compound	symmetry	system	method	remark	result	experiment
tetragonal O6SnSr2Ta	P4/mmm, no. 123	at p = 4.5 GPa	LAK	doubtful	density of states within about 0.2 eV of the Fermi level 0.175 states/eV per atom	-
monoclinic ordered Sn0.25Ge0.5Si0.25O2	P2/m, no. 10	-	MACE-MPA-0 (machine-learned potential)	-	energy of formation -1.97 eV/atom	-
α-quartz germanium oxide	P3_221, no. 154	-	HSE06@PBE	-	calculated smallest direct gap 5.352 eV	band gap 6.6 eV (hexagonal, quartz type)
ilmenite-type MgSnO3	R-3	-	DFT-LDA	-	elastic constant C33 240.8 GPa; elastic constant C44 77.16 GPa; Poisson's ratio (Hill average) 0.270; longitudinal speed of sound in a polycrystal 6.875 km/s; transverse speed of sound in a polycrystal 3.861 km/s; elastic Debye temperature 574.3 K	-
Ta4WTi2C7	Cm	-2.4% biaxial strain in the (001) plane, other dimensions held	LAK	doubtful: the average over energy may be far from the value at the Fermi level itself, and can even change the other way	density of states within about 0.4 eV of the Fermi level 0.280 states/eV per atom	-
rhombohedral ordered Mg0.5Zn0.5TiO3	R3, no. 146	biaxially strained by +1% in the (0001) plane	rigid-ion Morse (force field)	-	volume 10.6 Å³/atom	-
cubic Cd2Sc	Fd-3m, no. 227	-	r2SCAN meta-GGA	-	density of states within about 0.2 eV of the Fermi level 0.959 states/eV per atom	-
orthorhombic NbSi8Ti3	Pmm2, no. 25	-	DFT (PBEsol)	-	lattice constant a 3.520 Å; lattice constant b 3.572 Å; lattice constant c 13.44 Å; density 4.534 g/cm³; mean distance to the nearest neighbour 2.496 Å; shortest distance from Si to its first shell of neighbours 2.397 Å	-
trigonal ordered Cd0.5Zn0.5O	P3m1, no. 156	biaxially strained by -1% in the (0001) plane	DFT (PBEsol)	-	lattice constant a 3.346 Å; lattice constant c 5.690 Å; density 6.314 g/cm³; mean distance to the nearest neighbour 2.013 Å; shortest distance from Cd to its first shell of neighbours 2.160 Å; longest distance from Cd to its first shell of neighbours 2.190 Å	-
Au2O3	Fdd2	at 6 GPa	DFT (PBEsol)	-	longest distance from O to its first shell of neighbours 2.042 Å; change in volume -5.545 %	-
monoclinic HfIr2NbO8	C2/m, no. 12	-	DFT-LDA	-	density of states within about 0.4 eV of the Fermi level 0.316 states/eV per atom	-
tetragonal GeO6Zr2	I4/mmm, no. 139	keeping the NbZr2O6 lattice	DFT (PBEsol)	-	mean distance to the nearest neighbour 2.165 Å; mean distance from the Ge site to its 8 nearest neighbours 2.147 Å	-
orthorhombic Ba4MnO8Ta	Cmmm, no. 65	-	PBE+U	-	largest spin moment on one atom 3.900 μB	-
orthorhombic Br4CuFe	Cmmm, no. 65	-	DFT (PBE)	-	density of states within about 0.2 eV of the Fermi level 0.744 states/eV per atom; spin polarisation near the Fermi level -14.23 %; largest spin moment on one atom 3.526 μB	-
orthorhombic Mn2O3Sr	Cmmm, no. 65	-	DFT (PBE)	-	energy of formation -1.84 eV/atom	-
Ti2CoCu	P4/mmm	+0.5% biaxial strain in the (100) plane	PET-OMat-S (machine-learned potential)	-	volume 13.8 Å³/atom	-
cubic Cs2F6Pd	Fm-3m, no. 225	-	DFT (PBEsol)	without LO-TO splitting	top optical phonon 586 cm-1	-
K2Li3GaO4	P21/c	-1.6% biaxial strain in the (001) plane	PET-OMat-S+D3(BJ) (machine-learned potential)	-	energy relative to the unstrained cell 2.595 meV/atom; mean in-plane stress, positive in tension -2.221 GPa	-
trigonal HfMoN2	P-3m1, no. 164	P-3m1-ordered, unlike-pair fraction 8%	r2SCAN meta-GGA	-	energy of formation -0.99 eV/atom	-
tetragonal CoGe2PdPt2Si2	I4mm, no. 107	-	PW91	-	calculated band gap 0.00 eV	-
Cl2NbS2	-	freestanding sheet, keeping the NbS2Br2 lattice	r2SCAN meta-GGA	-	ionization energy 5.96 eV	-
tetragonal KN2NaPb	P-4m2, no. 115	-	PET-MAD-S 1.6 (machine-learned potential)	-	elastic constant C11 73.81 GPa; elastic constant C12 40.96 GPa; elastic constant C13 24.05 GPa; elastic constant C33 62.40 GPa; elastic constant C44 -8.26 GPa	-
monoclinic ordered Hf0.5Ti0.5N	C2/m, no. 12	biaxially strained by +2.4% in the (001) plane	r2SCAN meta-GGA	-	longest distance from Ti to its first shell of neighbours 2.288 Å; strain normal to the (001) plane -1.492 %	-
Ta2NbN3	Imm2	-2.25% uniaxial strain along [010]	DFT (PBEsol)	-	longest distance from N to its first shell of neighbours 2.210 Å; mean transverse strain 0.427 %	-
trigonal C3Si2Ti	P3m1, no. 156	biaxially strained by -2.25% in the (0001) plane	DFT (PBEsol)	-	calculated smallest direct gap 1.034 eV	-
trigonal As2Ga2InP	P3m1, no. 156	-	DFT (PBEsol)	-	volume 23.6 Å³/atom	-
monoclinic ordered Ge1.5Si1.5N4	Pm, no. 6	uniaxial strain ε = +0.75% along [100]	DFT (PBEsol)	-	mean electron mass 0.36 m_e	-
willemite-II trisilicon tetranitride	-	-	vdW-DF	-	energy of formation -1.06 eV/atom	Si3N4 (P63): formation enthalpy -828 kJ/mol (powder, 298.15 K, fluorine combustion calorimetry)
Zr2VPd3Si3	Amm2	-	DFT (PBE)	-	density of states within about 0.2 eV of the Fermi level 0.480 states/eV per atom; largest spin moment on one atom 0.997 μB	-
MgMnO3	R-3	-	r2SCAN meta-GGA	-	net moment 0.60 μB/atom	-
cubic strontium zirconium oxide	Pm-3m, no. 221	keeping the SrTiO3 lattice	DFT (PBE)	doubtful	hole mass (harmonic mean over directions) 0.574 m_e	-
cubic molybdenum(IV) selenide	Pa-3, no. 205	at p = 3 GPa	WC	-	calculated band gap 0.00 eV	MoSe2 (P63/mmc) at ambient pressure: band gap 1.09 eV (indirect)